DFT results

the manganese cobalt gallium arsenide Mn₂Co₄GaAs (P4/mmm, tetragonal) was studied in DFT (r2SCAN), where its formation enthalpy equals -0.2 eV per atom.
Within r²SCAN+U+rVV10, CsFeI4 (I41/a) is found to have a formation enthalpy of -0.8 eV per atom.
Within DFT (r2SCAN), intermetallic SrZnGa (P6̄m2, hexagonal) is found to have a formation enthalpy of -0.4 eV per atom.
Within DFT (r2SCAN), CsV3GeSb4 (P6/mmm) is found to have a formation enthalpy of -0.3 eV per atom.
MgCu2-type Ni₂Y was studied in DFT (r2SCAN), where its formation enthalpy equals -0.4 eV per atom.
the barium copper sulfide BaCu₆S₄ (I4/mmm, tetragonal) was studied in DFT (r2SCAN), where its formation enthalpy equals -0.6 eV per atom.
Within DFT (PBE), D019 Co₃Mo (P6₃/mmc, hexagonal) is found to have a formation enthalpy of -0.1 eV per atom. Measurements on it find a formation enthalpy of -21.2 kJ/mol (298 K, solid-electrolyte emf data).
NiB₂O₄ (C2/c, monoclinic) was studied in PBE+U, where its formation enthalpy equals -2.3 eV per atom.
Hf2PS2 (R-3m) was studied in r²SCAN+rVV10, where its formation enthalpy equals -1.6 eV per atom.
Within DFT (r2SCAN), the nickel osmium boride NiOsB (Pnma, orthorhombic) is found to have a formation enthalpy of -0.1 eV per atom.
the hafnium selenide Hf₉Se (P6̄m2, hexagonal) was studied in DFT (r2SCAN), where its formation enthalpy equals -0.2 eV per atom.
KSbP₂O₈ (R3̄m, rhombohedral) was studied in DFT (r2SCAN), where its formation enthalpy equals -2.1 eV per atom.
infinite-layer CuCaO₂ was studied in DFT (r2SCAN), where its formation enthalpy equals -2.0 eV per atom.
the lanthanum zinc silicide La₂ZnSi₃ (P6/mmm, hexagonal) was studied in DFT (PBE), where its formation enthalpy equals -0.7 eV per atom.
Within DFT (r2SCAN), the europium ruthenium rhodium phosphide EuRuRhP₂ (I4̄m2, tetragonal) is found to have a formation enthalpy of -1.1 eV per atom.
Within DFT (r2SCAN), Na4CaMo2S6 (C2) is found to have a formation enthalpy of -1.3 eV per atom.